Computed values

Within PBEsol+DMFT, FeNi₉Cu₂ in P4/mmm (under uniaxial strain of -1.2% in the [001] direction) is found to have a largest lasting moment of a d shell in the paramagnet of 2.486 μB and a largest instantaneous moment of a d shell of 2.722 μB.

Ta2AlC MAX phase in P63/mmc was studied in DFT-r2SCAN, where its elastic constant C33 equals 350.3 GPa, its elastic constant C44 equals 163.5 GPa, its Poisson's ratio (Hill average) equals 0.242, its longitudinal speed of sound in a polycrystal equals 5.714 km/s, its transverse speed of sound in a polycrystal equals 3.333 km/s and its elastic Debye temperature equals 453.9 K. Experimentally, Ta2AlC (P63/mmc) has a Poisson's ratio of 0.2 (211 MAX phase), a longitudinal speed of sound of 5350 m/s (211 MAX phase), a transverse speed of sound of 3250 m/s (211 MAX phase) and a Debye temperature of 326 K (211 MAX phase, calorimetric).

La₂Ni₃ZnSb₄ in P4̄m2 ([110] axis strained by +1%, remaining dimensions unchanged) was studied in DFT-HSE06, where its calculated band gap equals 0.0 eV.

Within PET-OMat-S+D3(BJ) (machine-learned potential), CaWO4 in I41/a (+4.5% shear strain between [110] and [001]) is found to have an energy relative to the unstrained cell of 1.919 meV/atom and a shear stress of 1.010 GPa.

MgMoN2 in P63/mmc (+3% shear strain between [11-20] and [0001]) was studied in DFT-r2SCAN, where its onset of strong absorption (10 per μm) equals 2.234 eV, its reflectance at 589 nm equals 37.45 %, its refractive index at 589 nm equals 4.134, its extinction coefficient at 589 nm equals 0.275, its refractive index at 193 nm equals 2.427 and its extinction coefficient at 193 nm equals 2.073.

In₃PAsSb in Pm (under uniaxial strain of -2.4% in the [100] direction) was studied in DFT-HSE06, where its calculated smallest direct gap equals 0.316 eV and its median energy of the optical transitions equals 3.942 eV.

Within DFT-r2SCAN, Sc₄SSe₅ in C2/m (under uniaxial strain of +1.6% in the [100] direction) is found to have a density of states within about 0.2 eV of the Fermi level of 0.062 states/eV per atom, an energy relative to the unstrained cell of 1.727 meV/atom and a uniaxial stress, positive in tension of 1.474 GPa.

ZnGa₂HfO₆ in P6̄m2 was studied in r2SCAN+D3(BJ), where its energy of formation equals -2.1 eV per atom.

Within DFT-PBEsol, Pb₅SnS₃Te₃ in P3m1 (under uniaxial strain of +2.4% in the [0001] direction) is found to have an energy relative to the unstrained cell of 2.215 meV/atom and a uniaxial stress, positive in tension of 1.082 GPa.

Within DFT-r2SCAN, Ti₃Te₂Se in R32 is found to have a lowest optical phonon at the zone centre (negative if imaginary) of 126.4 cm⁻¹.

TlCrF₆ in R3̄ was studied in LDA+U, where its net moment equals 0.4 μB per atom.

Co₂PdSi₂ in P4/mbm was studied in MACE-MPA-0 (machine-learned potential), where its bulk modulus equals 197 GPa.

Within optB88-vdW, ScNb₂O₆ in P2₁/c (remark: doubtful: it includes the strain energy of another functional's geometry) is found to have an energy of formation of -3.2 eV per atom.

NiVO₄ in Imma ((001) plane strained biaxially by -2.4%) was studied in DFT-r2SCAN, where its lattice constant a equals 5.563 Å, its lattice constant b equals 5.973 Å, its lattice constant c equals 6.816 Å, its density equals 5.092 g/cm³, its mean distance to the nearest neighbour equals 1.758 Å and its shortest distance from Ni to its first shell of neighbours equals 1.828 Å.

Within BLYP, LaPtGa₃ in I4mm is found to have a density of states within about 0.2 eV of the Fermi level of 0.464 states/eV per atom.

Within vdW-DF-cx, Pt₅RuZn₄ in P4/mmm (remark: doubtful: it includes the strain energy of another functional's geometry) is found to have an energy of formation of -0.4 eV per atom.

La₂CrCu₃P₄ in P4̄m2 was studied in PBEsol+DMFT, where its calculated band gap equals 0.0 eV.

CdLa₂MnO₆ in R3̄ was studied in r2SCAN+rVV10, where its lowest optical phonon at the zone centre (negative if imaginary) equals 84.99 cm⁻¹.

wolframite-type MgWO4 in P2/c (-1.5% uniaxial strain along [010], other dimensions held) was studied in DFT-PBEsol, where its energy relative to the unstrained cell equals 2.235 meV/atom and its uniaxial stress, positive in tension equals -3.506 GPa.

Within HSE06+D3, C₄H₈N₂O₃ in P2₁ is found to have a volume of 8 Å³ per atom. Measurements on it find a volume of 8.03 Å³/atom (90 K, diffraction).

Within rMS-RPBEl, Pd₂CuIn in P4/mmm is found to have a density of states within about 0.2 eV of the Fermi level of 0.211 states/eV per atom and a mean Fermi velocity of 6.283 10⁵ m/s.

CaNi₂O₃ in Immm was studied in DFT-PBEsol, where its volume equals 10 Å³ per atom.

Y2MoO6 in Aea2 (on the lattice of Bi2MoO6) was studied in DFT-PBEsol, where its mean distance to the nearest neighbour equals 1.988 Å and its mean distance from the Y site to its 6 nearest neighbours equals 2.335 Å.

GeSi₄C₂ in R3m was studied in DFT-PBEsol, where its volume equals 14 Å³ per atom.